crystal	symmetry	case	method	result	experiment
CuAl2-type Ta2Ni	-	-	PBE	average volume per atom 15.7 Å³ per atom	volume 15.55 Å³/atom (diffraction)
Th3As4	I-43d, #220	gap: HSE06, wavelength: 589, thickness: 500	r2SCAN with independent particles and HSE06's gap, at long wavelengths	long-wavelength refractive index (IPA) 4.35; independent-particle birefringence Δn in the long-wavelength limit 0.000	-
RbTl(SO4)2	R32, #155	-	r2SCAN	formation energy from the elements -1.50 eV per atom	-
MgO2	R-3m	no spin	r2SCAN+rVV10	average volume per atom 9.9 Å³ per atom	-
ZnNi3Fe2O8	Cm	temperature: 800	PET-OMat, by classical dynamics at 300 K	coefficient of linear thermal expansion (CLTE) at 300 K from MD simulations using a universal machine-learning potential 10.2 10⁻⁶/K	-
Ta4Rh3B3(100)	Pm-3m, #221	-	r2SCAN	surface energy γ 2.27 J/m2	-
Sr3Fe2W2O12	P-4, #81	-	r2SCAN+U	average volume per atom 12.7 Å³ per atom	-
YNiAl4	Cmcm, #63	-	r2SCAN	shear modulus 67 GPa; modulus of elasticity in tension 164 GPa	-
SrMnAsF	P4/nmm, #129	-	r2SCAN	density ρ 5.06 g/cm³; E_coh 4.42 eV per atom	-
Sc2Ti2MnRh5	R-3m	-	r2SCAN	highest magnetic moment on any atom 4.15 μ_B; magnetic polarization J 0.39 T; magnitude of the spin polarization at the Fermi level 3 %; min(E_non-FM) − EFM 9 meV per magnetic atom	-
Na2CuFeO4	C2/m, #12	-	r2SCAN+U	density ρ 4.61 g/cm³	-
Na2CuFe3O8	P2, #3	-	r2SCAN	density ρ 4.08 g/cm³; energy above the lowest-energy combination of other phases 29 meV per atom; E_coh 4.50 eV per atom	-
SrIn2Se4	I422, #97	-	HSE06	calculated direct band gap 2.69 eV	-
LaBe2H7	R-3, #148	-	HSE06	calculated direct band gap 4.25 eV	-
Na2CaSc2S5	R3m, #160	-	HSE06	calculated direct band gap 2.08 eV	-
potassium azide (KN3)	C2/m, #12	-	HSE06	calculated direct band gap 5.57 eV	-